At the PBE level, intermetallic CoFe2Ni (space group P4/mmm, no. 123) shows a density of states N(E) averaged over approximately E_F ± 0.2 eV of 0.992 states/eV per atom, a spin polarisation of the electronic states near the Fermi level of -66.75 % and a largest single-site spin moment (m_max) of 2.606 Bohr magnetons.
At the PBE level, SnSiC2 (space group R3m, no. 160) shows a density ρ of 5.108 g/cm3, a mean NN distance of 1.826 Å, an a-axis lattice constant of 3.332 Å, a unit-cell edge length c of 17.32 Å and a Sn-site bond length averaged over the 3 nearest neighbours of 2.146 Å.
According to HSE06@PBE, a free-standing 2D crystal of tin sulfide SnS2 (in the PtS2 lattice) has an electron affinity (EA) of 4.80 eV.
At the PET-OMat-S (machine-learned potential) level, CuPt-ordered InGaSb2 (-1.2% equibiaxial strain in (0001)) (remark: without LO-TO splitting) shows an ω_max(Γ) of 196 cm⁻¹.
According to PBE, the indium gallium sulfide InGaS3 (space group R-3, no. 148) ([0001] axis strained uniaxially by -1.5%) has an a-axis lattice constant of 6.446 Å, a unit-cell edge length c of 17.18 Å, a density ρ of 4.525 g/cm3, a mean NN distance of 2.469 Å, a smallest first-neighbour distance of sulfur of 2.445 Å and a maximum first-shell bond length around sulfur of 2.751 Å.
According to SevenNet-0 (machine-learned potential), MnS (space group Cmc21) (+1% uniaxial strain along [001]) (remark: doubtful) has an E_strained − E_unstrained of 0.286 meV/atom and a uniaxial stress (tension positive) of 0.422 GPa.
At the PET-MAD-S 1.6 (machine-learned potential) level, BeNi (space group Pm-3m) (+1.6% biaxial strain in the (001) plane, other dimensions held) (remark: without LO-TO splitting) shows an ω_max(Γ) of 474 cm⁻¹.
Measurements on BaTiO3 (P4mm) find a volume of 12.86 Å³/atom (diffraction). According to PBE, tetragonal BaTiO3 (space group P4mm, no. 99) has an atomic volume of 13.5 Å^3/atom.
According to LDA, Al2B4N5P (space group P3m1) (remark: doubtful: the k-mesh, or the interpolation on it, may be too coarse) has a density of states N(E) averaged over approximately E_F ± 0.4 eV of 0.167 states/eV per atom.
At the TPSS level, Ruddlesden-Popper Sr3Mo2O7 (space group I4/mmm, no. 139) shows a theoretical electronic band gap of 0.00 eV.
According to HSE06, TiClF (space group P63/mmc) has a theoretical electronic band gap of 0.00 eV.
At the HSE06@PBE level, Al2B2N3As (space group Pmm2) (at 4 GPa) shows a theoretical lowest direct bandgap of 1.387 eV.
At the LDA level, the indium sulfide InS (space group C2/m, no. 12) (+1% equibiaxial strain in (010)) shows a lowest zone-centre optic mode frequency (negative when imaginary) of 54.83 cm⁻¹.
According to PBE, PdPtSbI (space group P3m1, no. 156) (remark: doubtful: it relaxed to a cell whose proportions differ from the given one's by over 8%) has an atomic volume of 23.0 Å^3/atom.
At the WC level, Zn5SSe4 (space group I-4m2, no. 119) shows an average electron effective mass of 0.11 m_e.
According to PBE, Sc4InN5 (space group I4/m) (-2.4% biaxial strain in the (100) plane) has an atomic volume of 11.5 Å^3/atom.
According to rev-vdW-DF2, HfReS2Se2 (space group P-6m2, no. 187) (+3.6% equibiaxial strain in (0001)) has an atomic volume of 22.4 Å^3/atom.
At the PW91 level, GeSi3C4 (space group Cm, no. 8) shows an average electron effective mass of 0.36 m_e.
According to PBE, WVS2Se2 (space group P3m1, no. 156) has a total magnetic moment per atom of 0.14 Bohr magnetons per atom.
At the r2SCAN level, zinc-blende AlP (space group F-43m, no. 216) shows an average electron effective mass of 0.32 m_e.
According to PBE, the vanadium molybdenum cobalt silicide VMoCo2Si2 (space group P-4m2, no. 115) (under an applied pressure of 6 GPa) has an a-axis lattice constant of 3.839 Å, a unit-cell edge length c of 5.436 Å, a density ρ of 6.653 g/cm3, a mean NN distance of 2.347 Å, a smallest first-neighbour distance of vanadium of 2.339 Å and a maximum first-shell bond length around vanadium of 2.339 Å.
According to SevenNet-l3i5 (machine-learned potential), PtNi3GeSi3 (space group Pm, no. 6) ([001] axis strained uniaxially by -1.5%) has an E_strained − E_unstrained of 0.805 meV/atom and a uniaxial stress (tension positive) of -1.297 GPa.
According to LDA, intermetallic FePt2Ni4 (space group R-3m, no. 166) has a density of states N(E) averaged over approximately E_F ± 0.2 eV of 1.477 states/eV per atom, a spin polarisation of the electronic states near the Fermi level of -69.74 % and a largest single-site spin moment (m_max) of 2.800 Bohr magnetons.
Measurements on unstrained GeO2 (P42/mnm) find a volume of 9.23 Å³/atom (diffraction). According to PBE, GeO2 (space group C2/c, no. 15) (+0.8% equibiaxial strain in (001)) has an atomic volume of 16.8 Å^3/atom.
Experimentally, MnFe2Si (Fm-3m) has a saturation moment per atom of 0.65 μB (magnetization). At the LDA level, Heusler MnFe2Si shows a total magnetic moment per atom of 0.75 Bohr magnetons per atom.
At the PBE level, a sheet of Sb2Te3 (+3% biaxial strain in its plane) shows an E_strained − E_unstrained of 12.99 meV/atom and an average in-plane stress σ_2D (+ tensile, − compressive) of 2.003 N/m.
At the PET-MAD-S 1.6 (machine-learned potential) level, the platinum indium antimonide Pt6InSb (space group P4/mmm, no. 123) shows an isotropic shear modulus μ (Hill approximation) of 55.14 GPa, a modulus of elasticity (Hill average) of 149.5 GPa, an elastic tensor component C11 of 229.9 GPa, an elastic tensor component C12 of 145.8 GPa, an elastic tensor component C13 of 142.9 GPa and an elastic tensor component C33 of 228.4 GPa.
At the MACE-MPA-0 (machine-learned potential) level, the silver gold niobium oxide Ag2AuNbO4 (space group P-6m2, no. 187) (remark: without LO-TO splitting) shows an ω_max(Γ) of 720 cm⁻¹.
At the HSE06 level, In5AlP4As2 (space group Cm) shows a theoretical electronic band gap of 1.51 eV.
As measured, TiSe2 (P-3m1) at ambient pressure has a volume of 21.60 Å³/atom (diffraction). At the PBE+D3(BJ) level, 1T-TiSe2 (space group P-3m1) (at 4 GPa) shows an atomic volume of 19.1 Å^3/atom.
Measurements on NaI (Fm-3m) at ambient pressure find a volume of 33.90 Å³/atom (diffraction). At the PBE level, NaI (space group Fm-3m) (at 4 GPa) shows an atomic volume of 29.3 Å^3/atom.
At the PBEsol level, Pb3Si3WO12 (space group R3, no. 146) (in the Pb3Ge3WO12 lattice) shows a theoretical electronic band gap of 3.81 eV.